Calculated properties

Q: What does HSE06 give for Cs2NaIrCl6 [Fm-3m]?
A: The theoretical band gap is 3.1 eV.

Q: What does HSE06 give for Ti3Mo3Ge2Si [P-62m]?
A: The K_0 is 193 GPa.

Q: What does PET-MAD-S 1.6+D3(BJ) (machine-learned potential) give for Rb2AuH5 [I4mm] (+2.4% biaxial strain in the (001) plane)?
A: The volume per atom is 19 Å3/atom.

Q: What does r2SCAN+D3(BJ)-ATM give for CsRb3Se2 [P-4m2]?
A: The volume per atom is 44 Å3/atom.

Q: What does PBEsol give for Ba3SrHf2Se4S4 [P1]?
A: The relative permittivity ε_r (electronic contribution, averaged over directions) is 5.305 and the polarization-averaged long-wavelength refractive index is 2.303.

Task: estimate the SevenNet-l3i5 (machine-learned potential) result for CdHg4SeTe4 [R3m] (biaxial ε_∥ = +4.5%, (11-20) plane).
Answer: volume per atom 37 Å3/atom

Task: estimate the PET-MAD-S 1.6 (machine-learned potential) result for Cs2NaInH6 [Fm-3m] (P = 4.5 GPa).
Answer: volume per atom 15 Å3/atom

Q: What does r2SCAN+rVV10 give for 2H-MoTe2 (-1% axial strain in the [11-20] direction)?
A: The theoretical smallest valence-to-conduction band gap at the same k-point is 1.111 eV.
When unstrained MoTe2 (P63/mmc) is measured, the smallest direct gap is 1.03 eV (room-temperature photoluminescence).